Simulation summary

[DFT (r2SCAN)] 4H-SiC, -3.6% biaxial strain parallel to (0001), zero out-of-plane strain: me* = 0.34 m_0; vs experiment: unstrained SiC (4H, P63mc): electron mass 0.36 m_e (300 K)
[PBE+D3(BJ)] monoclinic Ca₂GeO₄ (P2₁/c): atomic volume = 14.4 Å^3/atom; vs experiment: Ca2GeO4 (Pnma): volume 14.46 Å³/atom (295 K, diffraction)
[DFT (LDA)] In2PSb (P3m1), at 2 GPa: atomic volume = 27.9 Å^3/atom
[DFT-PBE] orthorhombic AgCu₅Sb₂ (Amm2), biaxially strained by +2% in the (001) plane: atomic volume = 16.3 Å^3/atom
[DFT-PBE] tetragonal InNbO₄ (P-4m2), under an applied pressure of 6 GPa: me* = 0.69 m_0
[PBE+D3] trigonal In₂NP (P3m1), uniaxially strained by -0.8% along [1-100]: atomic volume = 20.7 Å^3/atom
[optB88-vdW] c-BN, under an applied pressure of 4.5 GPa: theoretical bandgap = 4.75 eV; vs experiment: BN (zincblende, F-43m) at ambient pressure: band gap 6.4 eV (300 K, indirect)
[PBE+D3(BJ)] hexagonal LiBaP (P-62m): bulk modulus = 40 GPa
[DFT-PBEsol] hexagonal NbSiC₂ (P6₃mc): atomic volume = 12.2 Å^3/atom
[DFT-PBEsol] MnFe2Pd4Ni5 (Pmm2): magnetization M = 1.17 μB/atom
[DFT-PBE] cubic LaLu₃S₄ (Pm-3m): polycrystalline longitudinal elastic wave velocity vl = 4.325 km s⁻¹, aggregate shear-wave velocity VS = 2.212 km s⁻¹, Debye temperature (elastic) = 266.6 K
[DFT-PBE] orthorhombic TiV₂NbO₈ (Cmmm): length of lattice vector a = 6.579 Å, lattice parameter b = 6.616 Å, unit cell dimension c = 5.934 Å, ρ = 4.766 g/cc, mean nearest-neighbor separation = 1.961 Å, shortest bond length from O to its first coordination sphere = 1.929 Å